{"compound": "Nb2SSe2Te", "space_group": "P3m1", "system": "+0.5% biaxial strain in the (0001) plane", "method": "LDA", "density of states within about 0.2 eV of the Fermi level [states/eV per atom]": 0.967}
{"compound": "GaInS₂", "space_group": "Pmn2₁", "method": "rSCAN", "electron effective mass [m_e]": 0.29}
{"compound": "In3ScO6", "space_group": "R3", "system": "on the lattice of In3GaO6", "method": "PBEsol", "mean distance to the nearest neighbour [Å]": 2.072, "mean distance from the Sc site to its 6 nearest neighbours [Å]": 2.098}
{"compound": "In₂Ag", "space_group": "R-3m", "method": "PBE", "lattice constant a [Å]": 3.249, "lattice constant c [Å]": 23.40, "density [g/cm³]": 7.857, "mean distance to the nearest neighbour [Å]": 3.075}
{"compound": "CuCs₂AsCl₆", "space_group": "Fm-3m", "method": "rSCAN", "calculated smallest direct gap [eV]": 1.598}
{"compound": "KSmO₂", "space_group": "P6₃/mmc", "method": "SCAN", "remark": "doubtful: it includes the strain energy of another functional's geometry", "formation energy [eV/atom]": -2.53}
{"compound": "GaCu₂Sr", "space_group": "R-3m", "method": "r2SCAN", "volume [Å³/atom]": 20.8, "measured": "volume 20.96 Å³/atom (diffraction)"}
{"compound": "SiP", "system": "two-dimensional crystal, +2% biaxial strain in its plane", "method": "LAK", "calculated band gap [eV]": 2.07}
{"compound": "zircon-type HfSiO₄", "method": "PBE0", "calculated smallest direct gap [eV]": 8.351}
{"compound": "PbCdO₂", "system": "two-dimensional crystal", "method": "rev-vdW-DF2", "remark": "doubtful", "electron affinity [eV]": 2.76}
{"compound": "cubic PbTiO3", "space_group": "Pm-3m", "system": "at 12 GPa", "method": "MACE-MPA-0 (machine-learned potential)", "volume [Å³/atom]": 11.8, "measured": "PbTiO3 (P4mm) at ambient pressure: volume 12.63 Å³/atom (diffraction)"}
{"compound": "Pt₃Zn₃Si₂", "space_group": "Pmmm", "method": "WC", "density of states within about 0.2 eV of the Fermi level [states/eV per atom]": 0.304}
{"compound": "PtCoGeSi", "space_group": "P21", "method": "PBE", "density of states within about 0.2 eV of the Fermi level [states/eV per atom]": 0.540}
{"compound": "PbSi₃C", "space_group": "C2/m", "method": "PBE", "volume [Å³/atom]": 19.0}
{"compound": "MoReO₆", "space_group": "P4/nmm", "system": "-4.5% biaxial strain in the (001) plane, other dimensions held", "method": "r2SCAN", "density of states within about 0.4 eV of the Fermi level [states/eV per atom]": 0.168, "mean in-plane stress, positive in tension [GPa]": -29.20}
{"compound": "LaVS4", "space_group": "P2/m", "system": "on the lattice of LaVSe4", "method": "PBE+D3(BJ)", "mean distance to the nearest neighbour [Å]": 2.376, "mean distance from the S site to its first shell of neighbours [Å]": 2.417}
{"compound": "ZnMnS₂", "space_group": "Cm", "system": "-0.5% biaxial strain in the (001) plane", "method": "r2SCAN+rVV10", "magnetic moment [μB/atom]": 0.00}
{"compound": "TiBiO₃", "space_group": "R3m", "method": "PET-OMat-S (machine-learned potential)", "volume [Å³/atom]": 13.0}
{"compound": "ScInAlN3", "space_group": "P3m1", "system": "+1% biaxial strain in the (0001) plane", "method": "GW (G₀W₀@PBE)", "calculated smallest direct gap [eV]": 3.329}
{"compound": "Hf6CN3", "space_group": "Pm", "system": "+1.5% biaxial strain in the (100) plane, other dimensions held", "method": "PBEsol", "density of states within about 0.2 eV of the Fermi level [states/eV per atom]": 0.522, "energy relative to the unstrained cell [meV/atom]": 9.906, "mean in-plane stress, positive in tension [GPa]": 7.548}
{"compound": "ZnCd₆SeTe₆", "space_group": "Cm", "method": "r2SCAN", "calculated smallest direct gap [eV]": 1.108}
{"compound": "BiTl₂Rb", "space_group": "Fm-3m", "system": "-0.8% biaxial strain in the (001) plane", "method": "CHGNet 0.3.0 (machine-learned potential)", "volume [Å³/atom]": 36.0}
{"compound": "NaBiTi2O6", "space_group": "C2/m", "method": "MACE-MPA-0 (machine-learned potential)", "formation energy [eV/atom]": -2.57}
{"compound": "ZrHfC₂", "space_group": "P4/mmm", "system": "-3.6% uniaxial strain along [001]", "method": "r2SCAN", "volume [Å³/atom]": 12.5}